* BaSnPCl in R3m, freestanding sheet, number of layers: 2: optB88-vdW (remark: doubtful) electron affinity 3.7 eV
* SrCaF4 in R-3m, substitutional indium impurity at the calcium site, biaxially strained by -1.5% in the (0001) plane ({111} in cubic notation), substituted fraction 1/4: PBEsol+D3(BJ) net spin moment of the cell 1 μB, largest spin moment on one atom 0.482 μB
* zinc-blende InP in F-43m, (110) surface, 4.2 Å film: DFT-PBE surface energy 0.5 J/m2; vs measured: surface energy = 0.86 J/m² (single crystal, (110) face, indentation bend fracture)
* Heusler TiAlRu2: DFT-r2SCAN lattice constant a 6.057 Å
* Mo4S5Se3 in P3m1, substitutional iron impurity at the molybdenum site (site 3 of 4), 1/12 substitution: PET-OMat-S+D3(BJ) (machine-learned potential) substitution energy 2.4 eV
* BN in Fmm2, freestanding sheet, number of layers: 3: GLLB-SC hole mass (harmonic mean over directions) 0.869 m_e
* Si-I: WC volume 20 Å³/atom; vs measured: volume = 20.02 Å³/atom (diffraction)
* SnO in Pnma, freestanding sheet, number of layers: 4: rVV10 ionization energy 5.1 eV; vs measured: SnO (P4/nmm): ionisation energy = 4.65 eV (film, p-type, measured in air, photoelectron spectroscopy in air)
* Li2AgCd, (110)-oriented film, ≈9 Å thick, Ag → Hg substitution at the outermost Ag sites: DFT-PBE density of states within about 0.2 eV of the Fermi level 0.423 states/eV per atom
* arsenopyrite-type CoSb2: DFT-PBE density of states within about 0.4 eV of the Fermi level 0.309 states/eV per atom
* YTaBr2Cl6 in P1: PET-OMat-S+D3(BJ) (machine-learned potential) shear modulus (Hill average) 4.78 GPa, Young's modulus (Hill average) 12.53 GPa, highest zone-centre vibration of the computed cell 400.2 cm⁻¹, energy of mixing from YTaCl8 and YTaBr8 in the P2 structure 1.829 meV/atom, Poisson's ratio (Hill average) 0.311
* Si2GeC in P-4m2: WC (remark: doubtful: it includes the strain energy of another functional's geometry) energy of mixing from SiGe and SiC in the F-43m structure 409.9 meV/atom
* BiSbSe2Te in R3m, sheet, 3 layers: PBE+D3(BJ) ionization energy 5.2 eV
* L12 AgPt3, (111) slab, 9.1-Å-thick slab: DFT-PBEsol mean distance to the nearest neighbour 2.750 Å, distance between the film's outermost nuclei 7.211 Å, shortest distance between two atoms 2.741 Å
* MoAs2 in C2/m, (100) slab, 11.8-Å-thick slab: DFT-r2SCAN density of states within about 0.2 eV of the Fermi level 0.527 states/eV per atom
* YSc3AlN5 in Cm, neutral vacant scandium site (site 1 of 3), 50-atom supercell: r²SCAN+D3(BJ) (remark: doubtful: the moment doesn't fit the electron count, so bands are partly filled on this k-mesh) computed widest gap near the Fermi level 0.677 eV, computed gap between filled and empty levels 0.000 eV
* Al4As3Sb in R3m: DFT-PBE lattice constant a 4.141 Å, lattice constant c 40.64 Å, density 3.751 g/cm³, mean distance to the nearest neighbour 2.505 Å, shortest distance between two atoms 2.482 Å
* HfZrTi2O8 in Pm, substitutional antimony impurity at the titanium site (site 2 of 2), 1/4 substitution: DFT-PBEsol lattice constant a 6.079 Å, lattice constant b 3.878 Å, lattice constant c 9.551 Å, mean distance from the doped site to its 5 nearest neighbours 2.056 Å, change in volume per atom 0.867 %
* Na2TaNbO6 in R-3: DFT-PBE (remark: doubtful: it includes the strain energy of another functional's geometry) formation energy -2.6 eV/atom
* 3R-MoS2 in R3m, sheet, 1 layer: HSE06@PBE computed band gap 2.3 eV
* TaVO5 in Pmn21, (100) slab, 3.8-Å-thick slab: DFT-PBE mean distance to the nearest neighbour 1.760 Å, distance between the film's outermost nuclei 2.662 Å, shortest distance between two atoms 1.621 Å
* BaCuB2O5 in C2, neutral vacant oxygen site (site 1 of 3), vs. pure elements, 27 atoms/cell: DFT-PBE formation energy 5.3 eV
* Sn5Ge3Si2 in Cm, substitutional antimony impurity at the tin site (next to 4 Sn), 1/15 substitution: MACE-MPA-0 (machine-learned potential) substitution energy 0.0 eV
* InGaZnO4 in R3m, substitutional mercury impurity at the gallium site, 1/4 substitution: DFT-PBEsol substitution energy 5.6 eV
* InGaSe2 in P4/mmm, substitutional silicon impurity at the gallium site, doped with 12.5% silicon: DFT-PBEsol lattice constant a 3.988 Å, lattice constant c 5.627 Å, mean distance from the doped site to its 6 nearest neighbours 2.748 Å, change in volume per atom 0.180 %
* Ti2MoAl in Fm-3m, (110) slab, 4.4-Å-thick slab: DFT-PBEsol density of states within about 0.2 eV of the Fermi level 1.574 states/eV per atom
* Ca2Ti2MnO8 in C2/m, (110) surface, 15.6 Å film: DFT-r2SCAN (remark: doubtful: it includes the strain energy of another functional's geometry) surface energy 1.0 J/m2
* ZnO in P42/mnm, (110) slab, 5.9-Å-thick slab: DFT-r2SCAN mean distance to the nearest neighbour 1.868 Å, distance between the film's outermost nuclei 3.816 Å, shortest distance between two atoms 1.840 Å
* Ti2CN in R-3m, neutral vacant titanium site, vs. pure elements, 28 atoms/cell: DFT (LDA) (remark: doubtful: it includes the strain energy of another functional's geometry) formation energy 6.5 eV
* Sb2SSeI2 in Pmn21, neutral vacant sulfur site, vs. pure elements, 24 atoms/cell: PBE+D3(BJ) formation energy 1.6 eV
* MgAgAs-type LuNiSb, (110) slab, 4.4-Å-thick slab: DFT-r2SCAN electron affinity 3.3 eV
* MgCd2C3N6 in C2/m, (010) slab, 10.3-Å-thick slab: SevenNet-0 (machine-learned potential) surface energy 0.4 J/m2